Calculated properties

formula, symmetry, case, functional, result, lab value
SiGe, Imm2, -, PBEsol, lowest optical phonon at the zone centre (negative if imaginary) 96.17 cm⁻¹, -
4H-ZnS, -, -4.5% isotropic strain within the (0001) plane, GW (G₀W₀@PBE), calculated smallest direct gap 3.065 eV, "unstrained ZnS (4H, P63mc): band gap = 3.85 eV"
Sc2Sb2S3Te3, -, atomically thin sheet, SCAN, electron affinity 4.20 eV, -
LiBiTi2O6, P4/mmm, -, HSE06, calculated band gap 3.50 eV, -
CaSnPbCl6, P312, +1.2% isotropic strain within the (0001) plane, PBEsol, lattice constant a 7.157 Å; lattice constant c 5.930 Å; density 3.653 g/cm³; mean distance to the nearest neighbour 2.772 Å; shortest distance from Ca to its first shell of neighbours 2.749 Å; longest distance from Ca to its first shell of neighbours 2.749 Å, -
ordered In0.5Ga1.5O3, Cm, +4.5% isotropic strain within the (010) plane, HSE06@PBE, calculated smallest direct gap 2.746 eV, "In0.5Ga1.5O3 (alloy, monoclinic beta-Ga2O3 type (dominant), C2/m): band gap = 4.55 eV (film)"
SnSi3C2Ge2, Cm, -, PET-OMAD-S (machine-learned potential), lowest optical phonon at the zone centre (negative if imaginary) 37.76 cm⁻¹, -
Zn3S2Se, P3m1, +1% biaxial strain in the (0001) plane, PBEsol, "energy relative to the unstrained cell 1.507 meV/atom; mean in-plane stress, positive in tension 1.445 GPa", -